DFT results

crystal & space group & method & result & measured \\
\hline
AuO2 & Cmcm & PBE+D3(BJ) & ρ 9.176 g/cm^3; average distance from each atom to its closest neighbor 1.991 Å; cell length a 3.044 Å; unit-cell edge length b 10.67 Å; lattice parameter c 5.103 Å; average of the 4 shortest interatomic distances from the Au site 1.992 Å & - \\
GaBP2 & P-3m1, no. 164 & r2SCAN+rVV10 & ρ 4.116 g/cm^3; average distance from each atom to its closest neighbor 2.190 Å; cell length a 3.216 Å; lattice parameter c 12.84 Å; average of the 6 shortest interatomic distances from the Ga site 2.532 Å & - \\
ordered In0.5Ga0.5N & R3m, no. 160 & PBE & ρ 6.352 g/cm^3; average distance from each atom to its closest neighbor 2.016 Å; cell length a 3.392 Å; lattice parameter c 16.73 Å; average of the 4 shortest interatomic distances from the N site 2.084 Å & - \\
3R-cuprous aluminate & - & PBEsol & ρ 5.124 g/cm^3; average distance from each atom to its closest neighbor 1.869 Å; cell length a 2.851 Å; lattice parameter c 16.93 Å; average of the 6 shortest interatomic distances from the Al site 1.908 Å & density 5.06 g/cm³ (delafossite), a = 2.86 Å (delafossite, X-ray diffraction) \\
lonsdaleite (carbon) & - & PBEsol & ρ 3.554 g/cm^3; average distance from each atom to its closest neighbor 1.533 Å; cell length a 2.497 Å; lattice parameter c 4.158 Å; average of the 4 shortest interatomic distances from the C site 1.539 Å & a = 2.518, c = 4.183 Å (polycrystal, XRD Rietveld refinement); C (phase not stated): density 3.52 g/cm³ (denser of two forms listed) \\
ordered SrZr0.5Ti0.5O3 & Pmm2, no. 25 & PBE & ρ 4.999 g/cm^3; average distance from each atom to its closest neighbor 2.094 Å; cell length a 4.060 Å; unit-cell edge length b 8.034 Å; lattice parameter c 4.179 Å; average of the 8 shortest interatomic distances from the Sr site 2.778 Å & - \\
La2YTi3O9 & P4/mmm, no. 123 & r2SCAN & ρ 6.068 g/cm^3; average distance from each atom to its closest neighbor 2.106 Å; cell length a 3.910 Å; lattice parameter c 11.71 Å; average of the 6 shortest interatomic distances from the Ti site 1.954 Å & - \\
Mg6SSe5 & P3m1, no. 156 & PBE & ρ 3.024 g/cm^3; average distance from each atom to its closest neighbor 2.556 Å; cell length a 4.219 Å; lattice parameter c 20.40 Å; average of the 4 shortest interatomic distances from the Mg site 2.573 Å & - \\
TaVN2 & P-6m2, no. 187 & PBEsol & ρ 11.24 g/cm^3; average distance from each atom to its closest neighbor 2.114 Å; cell length a 2.840 Å; lattice parameter c 5.494 Å; average of the 6 shortest interatomic distances from the V site 2.088 Å & - \\
tungsten trisulfide & P4/nmm, no. 129 & PBEsol & ρ 3.981 g/cm^3; average distance from each atom to its closest neighbor 2.210 Å; cell length a 6.292 Å; lattice parameter c 5.900 Å; min. NN distance for W 2.118 Å & - \\
yttrium indium oxide & R3c, no. 161 & PBEsol & ρ 6.196 g/cm^3; average distance from each atom to its closest neighbor 2.152 Å; cell length a 5.632 Å; lattice parameter c 14.74 Å; average of the 6 shortest interatomic distances from the In site 2.200 Å & - \\
ordered In0.5Ga0.5Sb0.5As0.5 & R3m, no. 160 & PBE & ρ 5.290 g/cm^3; average distance from each atom to its closest neighbor 2.616 Å; cell length a 4.386 Å; lattice parameter c 43.11 Å; average of the 4 shortest interatomic distances from the Sb site 2.765 Å & - \\